{"compound": "GeSb2O6", "space_group": "P-31m", "method": "DFT-LDA", "volume [Å³ per atom]": 13.0}
{"compound": "MgCuZn", "space_group": "Imma", "system": "+1.6% biaxial strain in the (001) plane", "method": "DFT (PBEsol)", "volume [Å³ per atom]": 15.0}
{"compound": "Pb4C3Ge", "space_group": "Amm2", "method": "rev-vdW-DF2", "volume [Å³ per atom]": 23.2}
{"compound": "GaN", "system": "under biaxial strain of +3% in the (0001) plane", "method": "GFN1-xTB (tight binding)", "volume [Å³ per atom]": 13.6, "measured": "unstrained GaN (P63mc): volume 11.52 Å³/atom (diffraction)"}
{"compound": "NbBiCl8", "space_group": "C2/m", "method": "PBE+D3(BJ)", "volume [Å³ per atom]": 27.7}
{"compound": "PtIrTaW", "space_group": "Pmm2", "method": "DFT (r2SCAN)", "volume [Å³ per atom]": 15.6}
{"compound": "Al2Cu5Ni", "space_group": "R-3m", "system": "under biaxial strain of -1% in the (11-20) plane", "method": "WC", "volume [Å³ per atom]": 11.7}
{"compound": "NbFePb2O6", "space_group": "Pmm2", "system": "spins antiparallel between neighbouring (010) planes", "method": "DFT (PBEsol)", "volume [Å³ per atom]": 12.6}
{"compound": "ZnMgO2", "space_group": "P4/mmm", "system": "-0.8% axial strain in the [110] direction", "method": "DFT (PBEsol)", "volume [Å³ per atom]": 9.5}
{"compound": "Sb2S3", "space_group": "C2/m", "system": "-1.5% axial strain in the [100] direction", "method": "SevenNet-0+D3(BJ) (machine-learned potential)", "volume [Å³ per atom]": 23.0, "measured": "unstrained Sb2S3 (Pnma): volume 24.33 Å³/atom (225 K, diffraction)"}
{"compound": "AlInAs2", "space_group": "P3m1", "method": "DFT-LDA", "volume [Å³ per atom]": 24.7}
{"compound": "orthorhombic SnSrO3", "space_group": "Pnma", "system": "+1% axial strain in the [010] direction", "method": "MACE-MPA-0 (machine-learned potential)", "volume [Å³ per atom]": 13.8, "measured": "unstrained SnSrO3 (Pnma): volume 13.13 Å³/atom (diffraction)"}
{"compound": "TiZrGe2Si2", "space_group": "C2", "method": "MACE-MPA-0 (machine-learned potential)", "volume [Å³ per atom]": 16.2}
{"compound": "AgCsO", "space_group": "Cmcm", "method": "DFT (PBEsol)", "volume [Å³ per atom]": 29.2, "measured": "AgCsO (I4/m): volume 27.01 Å³/atom (diffraction)"}
{"compound": "CrAgSeTe", "space_group": "R3m", "method": "DFT-LDA", "volume [Å³ per atom]": 22.0}
{"compound": "Nb5Ta3N8", "space_group": "P3m1", "method": "PET-OMat-S (machine-learned potential)", "volume [Å³ per atom]": 11.0}
{"compound": "Ga2Te5", "space_group": "I4/m", "method": "r2SCAN+D4", "volume [Å³ per atom]": 31.7}
{"compound": "rock-salt HfN", "method": "DFT (PBEsol)", "volume [Å³ per atom]": 11.3, "measured": "volume 11.53 Å³/atom (diffraction)"}
{"compound": "CdZnS2", "space_group": "P-4m2", "method": "PET-MAD-S 1.6 (machine-learned potential)", "volume [Å³ per atom]": 22.3}
{"compound": "B11 AgTi", "system": "under biaxial strain of +1.6% in the (110) plane", "method": "EAM (force field)", "volume [Å³ per atom]": 17.8, "measured": "unstrained AgTi (P4/mmm): volume 17.17 Å³/atom (diffraction)"}
{"compound": "Mg2Hg3Se5", "space_group": "Imm2", "method": "SevenNet-l3i5 (machine-learned potential)", "volume [Å³ per atom]": 29.4}
{"compound": "Ge6Sn2Se7Te", "space_group": "Pm", "system": "under biaxial strain of +3% in the (001) plane", "method": "MACE-MPA-0 (machine-learned potential)", "volume [Å³ per atom]": 25.3}
{"compound": "Ga2NP", "space_group": "P-6m2", "method": "rVV10", "volume [Å³ per atom]": 20.8}
{"compound": "InSc2YN4", "space_group": "I4/mmm", "method": "PET-MAD-S 1.6 (machine-learned potential)", "volume [Å³ per atom]": 12.6}
{"compound": "GaScN2", "space_group": "R-3m", "method": "DFT-LDA", "volume [Å³ per atom]": 10.1}
{"compound": "Al2NiCo", "space_group": "P3m1", "method": "DFT (PBEsol)", "volume [Å³ per atom]": 12.6}
{"compound": "cubic perovskite CdKF3", "method": "PET-OMAD-S (machine-learned potential)", "volume [Å³ per atom]": 16.9, "measured": "CdKF3 (Pnma): volume 16.13 Å³/atom (diffraction)"}
{"compound": "NaTiNBr", "space_group": "R3m", "system": "+3% biaxial strain in the (0001) plane", "method": "optB86b-vdW", "volume [Å³ per atom]": 16.8}
{"compound": "GaScCu2O4", "space_group": "P-3m1", "method": "PBE+U", "volume [Å³ per atom]": 12.3}
{"compound": "SrBr2", "space_group": "P42/mnm", "method": "PET-OMAD-S (machine-learned potential)", "volume [Å³ per atom]": 38.0, "measured": "SrBr2 (P4/n): volume 32.08 Å³/atom (diffraction)"}
{"compound": "Al3Ga2InN6", "space_group": "Cm", "method": "DFT (PBEsol)", "volume [Å³ per atom]": 11.5}
{"compound": "Zn2HgCdS4", "space_group": "P3m1", "system": "under biaxial strain of +2% in the (0001) plane", "method": "DFT (r2SCAN)", "volume [Å³ per atom]": 23.1}